Simulation summary

OFR2 gives cubic SrYAl₄ (F4̄3m) ((110) biaxial strain, ε = -1%) a volume of 20.9 Å³ per atom.
PBEsol gives orthorhombic CoPS (Pmn2₁) ([100] axis strained uniaxially by +1%) a lowest optical phonon at the zone centre (negative if imaginary) of 196.9 cm⁻¹.
HSE06 gives tetragonal Mg₃Ag₂In (P4/mmm) (remark: doubtful: it relaxed to a cell whose proportions differ from the given one's by over 8%) a density of states within about 0.2 eV of the Fermi level of 0.276 states/eV per atom.
PBEsol+DMFT gives cubic MgZrCo₄ (F4̄3m) a largest lasting moment of a d shell in the paramagnet of 0.404 μB, a largest instantaneous moment of a d shell of 1.486 μB and a mass enhancement of the quasiparticles of 1.702.
PBEsol predicts that tetragonal RbClF (I4/mmm) has a static dielectric constant of 8.5.
PBEsol gives rhombohedral Ga₄PBi₂Sb (R3m) a lowest optical phonon at the zone centre (negative if imaginary) of 26.67 cm⁻¹.
HSE06 gives orthorhombic LuZnAl (Imma) (lattice fixed to that of LaZnAl) (remark: doubtful: the average over energy may be far from the value at the Fermi level itself, and can even change the other way) a density of states within about 0.2 eV of the Fermi level of 0.556 states/eV per atom.
r2SCAN gives TaNi6Cd (P4/mmm) (on the lattice of TaNi6In) a theoretical band gap of 0.00 eV.
HISS+SOC predicts that cubic MgY₃C (Pm3̄m) has a density of states within about 0.2 eV of the Fermi level of 0.783 states/eV per atom.
PBEsol predicts that tetragonal K₃H₂F (I4/mmm) has a hole mass (harmonic mean over directions) of 1.345 m_e, a shear modulus (Hill average) of 13.18 GPa, a Young's modulus (Hill average) of 32.19 GPa, an elastic constant C11 of 36.12 GPa and an elastic constant C12 of 13.31 GPa.
PET-OMAD-S (machine-learned potential) gives LaIrAl5 (P4/mmm) a formation energy of -0.56 eV per atom.
PBEsol predicts that EuRhSi (P4/nmm) has a transverse speed of sound in a polycrystal of 2.482 km/s and an elastic Debye temperature of 303.4 K.
r2SCAN predicts that tetragonal Ag₂CuAsTe₄ (I4̄) has a volume of 29.7 Å³ per atom.
HSE06 predicts that Sc4PSe3 (Pm-3m) (+1% biaxial strain in the (111) plane) has a theoretical band gap of 0.00 eV.
As measured, unstrained CaO (Fm-3m) has a refractive index of 1.837 (at 600 nm). HSE06+BSE predicts that rock-salt CaO (Fm-3m) (+2% biaxial strain in the (110) plane) has a binding energy of the lowest direct exciton of 0.489 eV, an energy of the lowest bright exciton of 5.071 eV and a refractive index at 589 nm with excitons of 2.024.
r2SCAN predicts that trigonal Al₆N₅P (P31m) ((0001) biaxial strain, ε = +1.2%) has an energy relative to the unstrained cell of 4.024 meV/atom and a mean in-plane stress, positive in tension of 4.677 GPa.